Calculated properties

- Fe8S7Cl [No. 99]: derived from a Pourbaix diagram (r²SCAN, with tabulated energies of ions and oxides) highest energy above the Pourbaix hull per Fe atom at pH 0 for potentials from −0.2 to 0.2 V 1.08 eV